Computed values

compound  symmetry  case  theory  result  lab value
Nb2Hf3CN4  R-3m, No. 166  neutral N vacancy defect (Vac_N) (next to 3 Hf and 3 Nb), 40-atom cell  DFT (PBEsol)  electronic density of states near the Fermi level (within about 0.4 eV) 0.326 states/eV per atom  -
Sc2GaInO6  Cm, No. 8  -  DFT (PBEsol)  volume 11.9 Å³ per atom  -
carobbiite (potassium fluoride)  -  (001) surface plane, 5.3 Å film  SCAN  VBM depth below vacuum 6.34 eV  KF (Fm-3m): ionisation energy 10.44 eV (photoelectric threshold)
zinc monoxide  F-43m, No. 216  -  PET-MAD-S 1.6 (machine-learned potential)  modulus of rigidity (Hill average) 39.55 GPa; VRH Young's modulus 108.9 GPa; elastic constant C11 170.9 GPa; elastic constant C12 135.6 GPa; elastic constant C44 67.17 GPa  ZnO (P63mc): Young's modulus 123.6 GPa (single crystal, 298 K); ZnO (zincite, P63mc): shear modulus 44.2 GPa (polycrystal, 298 K, 99% dense, ultrasonic interferometry)
beta-cristobalite SiO2  I-42d  -  DFT (PBEsol)  cell length a 4.979 angstrom; lattice parameter c 7.339 angstrom; mass density 2.194 g/cm^3; nearest-neighbor distance averaged over all atoms 1.621 angstrom; closest atom–atom distance 1.621 angstrom  a = 5.07, c = 7.17 Å (β-cristobalite); SiO2 (phase not stated): density 2.6 g/cm³ (298 K)
Al3Ag(110) surface  P2/c, No. 13  14.3 Å film  DFT-LDA  electronic density of states near the Fermi level (within about 0.2 eV) 0.332 states/eV per atom  -
eta-Hf3N2  -  -  DFT (PBE)  electronic density of states near the Fermi level (within about 0.2 eV) 0.310 states/eV per atom  -
ZnHg2TeS2  Cm, No. 8  neutral Te-on-Zn antisite defect (Te_Zn), 30-atom cell, from the pure elements  DFT (PBE)  E_form 2.76 eV  -
PtZrS2Se2  -  Cl replacing Se (Cl_Se) (next to 1 Pt and 2 Zr) in a sheet, 8.33% Cl  HSE06 hybrid DFT  theoretical width of the largest electronic gap close to EF 0.761 eV; largest single-site spin moment (m_max) 0.153 Bohr magnetons  -
monoclinic HfO2  P21/c  neutral Hf vacancy, 24-atom cell  DFT (PBE)  net spin magnetic moment per cell 4 Bohr magnetons; largest single-site spin moment (m_max) 0.751 Bohr magnetons  -
cubic boron monophosphide  -  S replacing P (S_P), 1 in 27  r2SCAN meta-GGA  theoretical width of the largest electronic gap close to EF 1.356 eV; theoretical E_gap (HOMO-LUMO) 0.000 eV  undoped BP (F-43m): band gap 2.0 eV (300 K)
YNbSe4  P2/m  sheet, 1 layer  optB88-vdW  work function 5.96 eV  -